{"formula": "tetragonal CsKH₂F₄", "sg": "I422", "xc": "PBE+D3(BJ)", "volume [Å³ per atom]": 16.9}
{"formula": "Ag", "sg": "Fm-3m", "case": "(001) surface, 10.4 Å film", "xc": "GGA-PBE", "work function [eV]": 4.28, "observed": "work function 4.64 eV (fcc, single crystal, (001) face)"}
{"formula": "tetragonal Ti₂Pt₂SiGe", "sg": "P4̄m2", "case": "Ir_Pt defect, 1 in 8", "xc": "r²SCAN+rVV10", "remark": "doubtful: the moment doesn't fit the electron count, so bands are partly filled on this k-mesh", "computed widest gap near the Fermi level [eV]": 0.971, "computed gap between filled and empty levels [eV]": 0.000}
{"formula": "anti-CdI2-type Ti₂O", "case": "(101̄0) face, 7.7 Å film", "xc": "r²SCAN", "computed band gap [eV]": 0.00}
{"formula": "orthorhombic LaTaO₄", "sg": "Cmc2₁", "xc": "GGA-PBE", "lattice constant a [Å]": 3.972, "lattice constant b [Å]": 14.99, "lattice constant c [Å]": 5.665, "density [g/cm³]": 7.557, "mean distance to the nearest neighbour [Å]": 2.040, "shortest distance between two atoms [Å]": 1.926, "observed": "a = 3.931, b = 14.793, c = 5.618 Å (diffraction, on the paper's own axes)"}
{"formula": "hexagonal ordered MnSb₀.₂₅As₀.₇₅", "sg": "P6̄m2", "xc": "r²SCAN", "remark": "doubtful: it includes the strain energy of another functional's geometry", "energy of formation [eV per atom]": -0.36}
{"formula": "tetragonal ordered Si₀.₅Sn₀.₂₅Ge₀.₂₅", "sg": "P4/mmm", "xc": "PET-OMAD-S (machine-learned potential)", "volume [Å³ per atom]": 19.6}
{"formula": "GaAl2Sb3", "sg": "Imm2", "case": "(010) surface, 19.6 Å film", "xc": "GGA-PBEsol", "surface energy [J/m²]": 0.66}
{"formula": "orthorhombic ordered Si₀.₅Ge₀.₅", "sg": "Imm2", "case": "(010) face, 5.9 Å film, hydrogen-capped", "xc": "GGA-PBEsol", "ionization potential [eV]": 4.72}
{"formula": "Ga2SeS", "sg": "P3m1", "case": "sheet, 2 layers", "xc": "HSE06@PBE", "computed band gap [eV]": 2.45}
{"formula": "hexagonal MnNiP", "sg": "P6̄2m", "case": "Se_P defect (next to 3 Mn and 6 Ni), 11.1% Se", "xc": "AM05", "density of states within about 0.4 eV of the Fermi level [states/eV per atom]": 0.684, "spin polarisation near the Fermi level [%]": -43.36, "net spin moment of the cell [μB]": 19.81, "largest spin moment on one atom [μB]": 2.268}
{"formula": "orthorhombic Sb₂Se₃", "xc": "TPSS", "mean electron mass [electron masses]": 0.43, "observed": "electron mass 2.2 m_e"}
{"formula": "monoclinic Nb₂AsN", "sg": "Pc", "xc": "PET-MAD-S 1.6 (machine-learned potential)", "bulk modulus [GPa]": 141}
{"formula": "orthorhombic VW₂Si₆", "sg": "Fmmm", "case": "(001) face, 13.6 Å film", "xc": "GGA-PBE", "mean distance to the nearest neighbour [Å]": 2.543, "distance between the film's outermost nuclei [Å]": 11.40, "shortest distance between two atoms [Å]": 2.496}
{"formula": "orthorhombic K₂PdBr₃Cl", "sg": "Amm2", "xc": "rSCAN", "remark": "doubtful", "hole mass (harmonic mean over directions) [m_e]": 3.202}
{"formula": "monoclinic SiO₂", "sg": "C2", "case": "P_O defect (site 3 of 5), 1 in 16", "xc": "GGA-PBEsol", "remark": "doubtful", "substitution energy [eV]": 6.03}
{"formula": "orthorhombic LiTaO₃", "sg": "Cmcm", "case": "(100) face, 6.6 Å film", "xc": "GGA-PBEsol", "surface energy [J/m²]": 0.14}
{"formula": "cubic NaSi₂", "sg": "P4₁32", "case": "(001) face, 6.4 Å film", "xc": "GGA-PBEsol", "surface energy [J/m²]": 0.63}
{"formula": "orthorhombic NbTi₃Si₂Ge₂", "sg": "Pmmm", "case": "Al_Ge defect, 25% Al", "xc": "DFT-LDA", "density of states within about 0.4 eV of the Fermi level [states/eV per atom]": 0.641}
{"formula": "hexagonal GaS", "sg": "P6̄m2", "case": "2D sheet, 4 layers", "xc": "PBE+D3(BJ)", "ionization potential [eV]": 5.71, "observed": "GaS (P63/mmc): ionisation energy 6.5 eV"}
{"formula": "tetragonal Rb₄HCl₃", "sg": "P4/mmm", "xc": "GGA-PBEsol", "mean electron mass [electron masses]": 0.50}
{"formula": "rhombohedral ordered Cd₀.₂Zn₀.₈Te", "sg": "R3m", "case": "(112̄0) face, 6.5 Å film", "xc": "GGA-PBEsol", "electron affinity [eV]": 3.74}
{"formula": "triclinic In₂Al₅AsSb₆", "sg": "P1", "xc": "GGA-PBEsol", "lattice constant a [Å]": 4.379, "lattice constant b [Å]": 9.761, "lattice constant c [Å]": 10.70}
{"formula": "tetragonal SrHBr", "sg": "P4/nmm", "case": "Te_Br defect, 1 in 16", "xc": "GGA-PBE", "net spin moment of the cell [μB]": 1, "largest spin moment on one atom [μB]": 0.434}